Simulation summary

Compound & Space group & Case & Method & Remark & Result & experiment \\
\hline
TiO$_{2}$ & Fd-3m & - & hybrid DFT (HSE06) & - & calculated smallest direct gap 4.867 eV & TiO2 (anatase, I41/amd): smallest direct gap 3.5 eV \\
FePt$_{3}$Cu$_{2}$ & P4/mmm & - & DFT (r2SCAN) & - & net magnetic moment 0.69 μB/atom & - \\
tetragonal LiAlSe2 & I-42d, #122 & -2.4% [100] uniaxial strain & hybrid DFT (HSE06) & - & volume 22.9 Å³/atom & - \\
In$_{2}$MoO$_{6}$ & I-42m & - & DFT (r2SCAN) & - & elastic constant C33 246.5 GPa; elastic constant C44 44.55 GPa; Poisson's ratio (Hill average) 0.353; longitudinal speed of sound in a polycrystal 6.024 km/s; transverse speed of sound in a polycrystal 2.870 km/s; elastic Debye temperature 409.4 K & - \\
FeCo$_{3}$Pt & P2$_{1}$/m & -0.75% (001) biaxial strain & hybrid DFT (HSE06) & - & density of states within about 0.2 eV of the Fermi level 0.293 states/eV per atom; spin polarisation near the Fermi level -39.39 %; largest spin moment on one atom 3.363 μB & - \\
W$_{2}$MoSe$_{4}$Te$_{2}$ & P3m1 & - & r²SCAN+D3(BJ) & - & volume 22.7 Å³/atom & - \\
BeSe2 & P63/mmc & at 2 GPa & DFT (r2SCAN) & - & density of states within about 0.2 eV of the Fermi level 0.132 states/eV per atom; enthalpy relative to the Pnnm structure 89.06 meV/atom & - \\
Sc$_{4}$RhCo$_{2}$Hg & R-3m & - & hybrid DFT (HSE06) & - & calculated band gap 0.00 eV & - \\
Pt$_{2}$PbGe$_{2}$ & P6$_{3}$/mmc & - & hybrid DFT (HSE06) & - & lowest optical phonon at the zone centre (negative if imaginary) 33.72 cm⁻¹ & - \\
Cs$_{3}$CuGe$_{4}$ & Pmmn & - & MACE-MPA-0 (machine-learned potential) & - & lowest optical phonon at the zone centre (negative if imaginary) 18.51 cm⁻¹ & - \\
W$_{5}$V$_{2}$ & I4/mmm & - & DFT (PBEsol) & - & density of states within about 0.2 eV of the Fermi level 0.501 states/eV per atom & - \\
Ti2NbMo3 & R-3m & - & hybrid DFT (HSE06) & - & calculated band gap 0.00 eV & - \\
Fe$_{2}$Ni$_{7}$ & P-62m & +2.4% (10-10) biaxial strain & PET-OMat-S (machine-learned potential) & - & energy relative to the unstrained cell 11.73 meV/atom; mean in-plane stress, positive in tension 6.705 GPa & - \\
Ga$_{2}$S$_{3}$ & Cm & uniaxial strain ε = -0.8% along [001] & LMBJ & - & mean electron effective mass 0.48 m_e & - \\
ordered In$_{0.8}$Ga$_{0.2}$Sb & I-4 & strained +2.25% in shear between [001] and [100] & DFT (PBEsol) & - & mean distance to the nearest neighbour 2.736 Å; shortest distance from In to its first shell of neighbours 2.808 Å; longest distance from In to its first shell of neighbours 2.834 Å & - \\
Nb$_{2}$Sn$_{3}$S$_{10}$ & C2/m & - & rVV10 & - & lowest optical phonon at the zone centre (negative if imaginary) -88.85 cm⁻¹ & - \\
Y$_{2}$OsPt$_{3}$Si$_{4}$ & P-4m2 & - & vdW-DF-C09 & - & density of states within about 0.2 eV of the Fermi level 0.322 states/eV per atom & - \\
Pt$_{5}$Pd$_{3}$ & R-3m & - & DFT (r2SCAN) & - & volume 15.2 Å³/atom & - \\
ZrRuSi & Pnma & uniaxial strain ε = +2.4% along [001] & DFT (PBEsol) & - & volume 15.9 Å³/atom & unstrained ZrRuSi (P-62m): volume 15.78 Å³/atom (diffraction) \\
NbF4 & I4/mmm & +3% biaxial strain in the (001) plane & rVV10 & - & volume 14.2 Å³/atom & - \\
PbSn$_{2}$HgTe$_{4}$ & Imma & Imma ordering, 46% unlike pairs & PET-OMat-S (machine-learned potential) & - & energy relative to the P2/m order -0.001 meV/atom & - \\
In2Ga3P4Sb & R3m & - & SOGGA11-X & - & calculated band gap 1.93 eV & - \\
Sr$_{2}$LaTaO$_{6}$ & R-3 & - & DFT (r2SCAN) & - & calculated band gap 4.19 eV & - \\
CSe & Pnma & - & HSE06+BSE & - & binding energy of the lowest direct exciton 2.611 eV; energy of the lowest bright exciton 3.333 eV & - \\
Sc5PdGe4 & P4/mmm & - & HISS & doubtful: the average over energy may be far from the value at the Fermi level itself, and can even change the other way & density of states within about 0.2 eV of the Fermi level 0.514 states/eV per atom & - \\
Co$_{6}$NiTa$_{2}$Sn$_{2}$ & P3m1 & - & DFT (LDA) & doubtful: it includes the strain energy of another functional's geometry & formation energy -0.07 eV/atom & - \\
Li$_{2}$TiF$_{6}$ & P4$_{2}$/mnm & biaxially strained by +2.4% in the (100) plane, cell otherwise fixed & hybrid DFT (HSE06) & - & calculated smallest direct gap 6.680 eV & - \\
CaClI & C2/m & - & rev-vdW-DF2 & - & formation energy -2.29 eV/atom & - \\
Mn$_{4}$P$_{2}$O$_{9}$ & Pnma & - & hybrid DFT (HSE06) & - & largest spin moment on one atom 4.590 μB & - \\
N2O & Pnma & at 6 GPa & DFT (LDA) & doubtful & hole mass (harmonic mean over directions) 3.404 m_e & - \\
wolframite InTaO$_{4}$ & - & biaxially strained by +1% in the (001) plane, cell otherwise fixed & DFT (PBEsol) & - & mean electron effective mass 1.00 m_e & - \\
CaAs & P-62m & -0.5% uniaxial strain along [0001] & vdW-DF-C09 & - & density of states within about 0.4 eV of the Fermi level 0.116 states/eV per atom & - \\